When PbWO4 (I41/a) is measured, the volume is 14.91 Å³/atom (1 K, diffraction). r²SCAN predicts that scheelite-type lead tungstate has a mean atomic volume of 15.1 Å³ per atom. r²SCAN predicts that Na4Eu(CN2)3 (Im-3m) has a ΔHf of -0.68 eV/atom. r²SCAN predicts that Ti5HgB8 (R-3m) has a mass density of 6.25 g/cm³, an E_compound − E_competing phases of 4 meV atom⁻¹, a cohesive energy (E_coh) of 6.21 eV/atom and a density of states at the Fermi level of 0.23 per eV per atom. r²SCAN gives Ruddlesden-Popper Sr3Hf2O7 (Cmc2_1, No. 36) a bulk modulus K of 143 GPa. r2SCAN+rVV10 gives Na2AuBi (Cmcm, No. 63) a ΔHf of -0.41 eV/atom. r²SCAN gives Cs3Ag (Cmcm) (no spin) a mass density of 2.45 g/cm³, a cohesive energy (E_coh) of 1.19 eV/atom and a density of states at the Fermi level of 0.646 per eV per atom. r²SCAN gives MgCoB4 (Cmmm, No. 65) a total magnetic moment per atom of 0.00 μB/atom. Boltzmann equation in PET-MAD, on a structure that the potential relaxed and DFT didn't gives ZnAlSi6PS (Pmn2_1, No. 31) (temperature: 300, grain: 20) a relative coherence contribution to the lattice thermal conductivity at 300 K (BTE, machine-learned potential) of 1.19 %, a four-phonon scattering rate normalized to the total rate for heat-carrying phonons at 300 K (BTE with MLP force constants) of 7.1 %, a phonon MFP at 50% of cumulative κL at 300 K from the Boltzmann transport equation with an MLIP of 136.4 nm, a lattice thermal conductivity κa at 300 K (Boltzmann transport, ML potential) of 28.22 W m-1 K-1, a phononic thermal conductivity κph parallel to the crystallographic b axis at 300 K from the BTE with a machine learning potential (MLP) of 16.17 W m-1 K-1 and a κL,c(300 K) from MLIP + phonon BTE of 21.78 W m-1 K-1. r²SCAN gives MoO3 (P21) a modulus of rigidity (G) of 43 GPa and an elastic modulus of 91 GPa. AMSET, without screening, in r2SCAN with spin-orbit coupling predicts that KSnSb (P6_3mc, No. 186) (temperature: 600, carriers: electrons, doping: 19) has an AMSET-calculated electron mobility μe at 600 K of 94 cm²/Vs, a Seebeck coefficient calculated with AMSET at 600 K and an electron concentration of 10¹⁹ cm⁻³ of -381 μV K⁻¹ and an n-type PF_max at 600 K calculated with AMSET of 41.4 μW/(cm K²). r²SCAN gives wurtzite silver bromide a maximum thickness-extensional electromechanical coupling k_t² of 8.8 %, a maximum longitudinal piezoelectric constant e33 of 0.43 C/m2, a largest thin-film transverse piezoelectric coefficient e31,f of 0.58 C/m2, a largest g33 over all crystal orientations of 703.4 mV m/N, a (e31,f²/ε)_max of 5.4 GPa and a largest squared coupling factor of the thickness-shear mode of 34.4 %. r²SCAN gives full-Heusler Cu2MnIn a modulus of rigidity (G) of 37 GPa and an elastic modulus of 101 GPa. r2SCAN0 predicts that Rb2PtF6 (P-3m1) has a total magnetic moment per atom of 0.00 μB/atom. r²SCAN predicts that ScNbN2 (R-3m, No. 166) has a mean atomic volume of 10.9 Å³ per atom. an index that was given by hand gives rutile titanium dioxide (gap: HSE06, wavelength: 248, period: 100, width: 30, height: 150) (remark: with an index that was given by hand) a 248 nm extinction ratio as a wire-grid polarizer of 51.4 dB, a pass-axis transmittance of the wire grid at 248 nm of 41 %, a n_film(248 nm) of 2.79 and a thin-film extinction coefficient (k) at λ = 248 nm of 1.69. r2SCAN+U predicts that perovskite sodium manganese trifluoride (remark: without LO-TO splitting) has an ω_max(Γ) of 468 cm^-1. r²SCAN predicts that a (0001)-oriented LiPd2Be15 surface (P-6m2, No. 187) has a surface energy per unit area of 2.09 J m-2. r2SCANh gives Si (P42/ncm) a total magnetic moment per atom of 0.00 μB/atom. r²SCAN predicts that the (102) surface of PbLaBi3Nb2O11Te (C2/m) has an electron work function of 4.44 eV. HSE06+D3 predicts that Zn2NOF5 (P31m, No. 157) has a ΔHf of -1.69 eV/atom. r²SCAN predicts that PbTbF5 (P3m1, No. 156) (remark: 4f moments left out) has a total magnetic moment per atom of 0.00 μB/atom. PBEsol predicts that YNb5C6 (C2/m, No. 12) has a ΔHf of -0.56 eV/atom. r2SCAN+D4 gives Ta2Nb2C3S2 (P-3m1, No. 164) a total magnetic moment per atom of 0.00 μB/atom. r²SCAN gives CrB-type niobium monoboride a ΔHf of -0.86 eV/atom.